- VTi2HfO8 in #3: PBEsol volume 12 Å³/atom
- BaFe2S3 in Cmcm: MACE-MPA-0 (machine-learned potential) volume 20 Å³/atom [experimental value: volume = 21.70 Å³/atom (diffraction)]
- Bi2S2Se in #10: MACE-MPA-0+D3(BJ) (machine-learned potential) volume 26 Å³/atom
- Ni4GeSi in #31: PBEsol volume 11 Å³/atom
- InAl2Sc9N12 in #12: PET-OMat-S+D3(BJ) (machine-learned potential) volume 11 Å³/atom
- PtNa2H6 in #225: r²SCAN volume 11 Å³/atom
- HfTiO4 in I41/a: WC volume 11 Å³/atom
- 3R-tungsten disulfide in #160: PBE+D3(BJ) volume 17 Å³/atom [experimental value: volume = 17.74 Å³/atom (diffraction)]